Computed values

| Crystal | Space group | Case | Theory | Remark | Result | measured |
|---|---|---|---|---|---|---|
| FeSe | Cmme | - | rev-vdW-DF2 | - | volume 18.3 Å³ per atom | FeSe (P4/nmm): volume = 19.66 Å³/atom (295 K, diffraction) |
| Ta3VO10 | Pm | +0.8% biaxial strain in the (001) plane | r2SCAN | - | lattice constant a 3.927 Å; lattice constant b 3.821 Å; lattice constant c 12.63 Å; density 6.606 g/cm³; mean distance to the nearest neighbour 1.844 Å; shortest distance from V to its first shell of neighbours 1.602 Å | - |
| SrTiO3 | Amm2 | - | PW91 | doubtful: it includes the strain energy of another functional's geometry | energy relative to the R3m structure 0.05 meV/atom | - |
| Sc2AlN3 | P-3m1 | - | PBEsol | - | calculated smallest direct gap 1.793 eV | - |
| CdFe2SiO6 | P-3m1 | - | PBEsol | - | energy of formation -1.31 eV per atom | - |
| CoFe | Cmmm | - | PBEsol | - | density of states within about 0.2 eV of the Fermi level 0.858 states/eV per atom; mean Fermi velocity 3.673 10⁵ m/s; spin polarisation near the Fermi level -63.88 %; largest spin moment on one atom 2.625 μB; energy relative to the Amm2 structure 0.36 meV/atom | CoFe (Pm-3m): ordered moment = 2.9 μB (for Fe) |
| MnFe2CoGe2 | P3m1 | - | PBEsol | - | volume 11.3 Å³ per atom | - |
| CuCr2Se4 | Fd-3m | -0.8% uniaxial strain along [001] | CHGNet 0.3.0 (machine-learned potential) | - | energy relative to the unstrained cell 0.095 meV/atom; uniaxial stress, positive in tension -0.217 GPa | - |
| PrLiOS | P4/nmm | - | PBEsol | - | volume 16.0 Å³ per atom | - |
| ordered KTa0.5Nb0.5O3 | R3m | -4.5% biaxial strain in the (11-20) plane, other dimensions held | r2SCAN | doubtful | energy relative to the unstrained cell 79.34 meV/atom | - |
| Al2CS | P3m1 | -0.8% biaxial strain in the (11-20) plane | SCAN | - | hole mass (harmonic mean over directions) 0.541 m_e | - |
| GST124 | R3m | - | rev-vdW-DF2 | - | lattice constant a 4.282 Å; lattice constant c 41.23 Å; density 6.289 g/cm³; mean distance to the nearest neighbour 2.993 Å; shortest distance from Ge to another atom 2.853 Å | GeSb2Te4 (stable, layered, R-3m): density = 6.467 g/cm³ (calculated from lattice parameters) |
| ordered HgS0.8Te0.2 | I-4m2 | +3% biaxial strain in the (100) plane, other dimensions held | Stillinger-Weber (force field) | - | energy relative to the unstrained cell 19.49 meV/atom; mean in-plane stress, positive in tension 3.703 GPa | - |
| wurtzite CdS | P63mc | - | PBE | without LO-TO splitting | top optical phonon 278 cm⁻¹ | CdS (F-43m): highest zone-centre phonon = 246 cm⁻¹ (film, 4.1 nm, 100 K, in situ resonant Raman) |
| ZrMo2O8 | - | sheet, +3.2% uniaxial strain in its plane, at right angles to a shortest lattice vector, other dimensions held | PBEsol | doubtful | hole mass (harmonic mean over directions) 6.032 m_e | - |
| PtPd2NiSi4 | Pm | - | MACE-MPA-0 (machine-learned potential) | without LO-TO splitting | top optical phonon 374 cm⁻¹ | - |
| ordered Sn0.125Ge0.125Si0.75 | P-42m | - | r2SCAN | - | energy of formation 0.08 eV per atom | - |
| IrSi | P213 | - | PBE | - | energy of formation -0.58 eV per atom | IrSi (Pnma): formation enthalpy = -134 kJ/mol (298 K) |
| Mo2S3Te | P3m1 | -0.75% uniaxial strain along [0001] | B3LYP | - | calculated band gap 1.05 eV | - |
| SrCaSi | Pnma | - | r2SCAN | - | mean electron mass 0.25 electron masses | - |
| CuGaW2O8 | P2 | +3% biaxial strain in the (001) plane | HSE03 | - | calculated smallest direct gap 1.324 eV | - |
| NaLaZr2O6 | Amm2 | - | HSEsol | - | calculated smallest direct gap 5.229 eV | - |
| Sr2AgO4 | I4/mmm | +0.5% uniaxial strain along [100] | PET-OMat-S (machine-learned potential) | - | energy relative to the unstrained cell 0.208 meV/atom; uniaxial stress, positive in tension 0.877 GPa | - |
| In2SbI | - | sheet | r2SCAN | doubtful | ionization potential 4.10 eV | - |